{"compound": "Al1 Sc1 Se2 Te1", "space_group": "No. 44", "method": "LDA", "average volume per atom [A^3/atom]": 24.5}
{"compound": "Ca2 Cu3 Ga1", "space_group": "No. 194", "method": "r2SCAN", "average volume per atom [A^3/atom]": 17.7}
{"compound": "Ga1 Mn1 Ni1 Ru1", "space_group": "No. 216", "method": "HSE06", "average volume per atom [A^3/atom]": 13.1}
{"compound": "RhPt", "space_group": "R-3m", "method": "PET-MAD-S 1.6 (machine-learned potential)", "average volume per atom [A^3/atom]": 14.6}
{"compound": "ordered In₀.₅Ga₀.₅GeTe₃", "space_group": "No. 149", "method": "SCAN+rVV10", "average volume per atom [A^3/atom]": 30.9}
{"compound": "La1 O3 Sc1", "space_group": "No. 187", "method": "HSE06", "average volume per atom [A^3/atom]": 18.5, "lab value": "La1 O3 Sc1 (Pnma): volume 13.31 Å³/atom (diffraction)"}
{"compound": "Rb1 S2 Se1", "space_group": "No. 1", "method": "r2SCAN", "remark": "doubtful: it relaxed to a cell whose proportions differ from the given one's by over 8%", "average volume per atom [A^3/atom]": 31.8}
{"compound": "B1 Mg3 N3", "space_group": "No. 123", "method": "PET-OMat-S (machine-learned potential)", "average volume per atom [A^3/atom]": 10.9, "lab value": "B1 Mg3 N3 (P63/mmc): volume 12.46 Å³/atom (diffraction)"}
{"compound": "F6 K1 Sb1", "space_group": "No. 225", "method": "MACE-MPA-0 (machine-learned potential)", "average volume per atom [A^3/atom]": 24.9}
{"compound": "Al1 Bi1 Pt2 Zr2", "space_group": "No. 122", "method": "PET-OMat-S+D3(BJ) (machine-learned potential)", "average volume per atom [A^3/atom]": 21.0}
{"compound": "I1 La1 Pt1", "space_group": "No. 164", "method": "PET-MAD-S 1.6+D3(BJ) (machine-learned potential)", "remark": "doubtful: it relaxed to a cell whose proportions differ from the given one's by over 8%", "average volume per atom [A^3/atom]": 32.1}
{"compound": "ordered Hf₀.₇₅Zr₀.₂₅S₀.₅Se₁.₅", "space_group": "No. 6", "method": "rVV10", "average volume per atom [A^3/atom]": 25.2}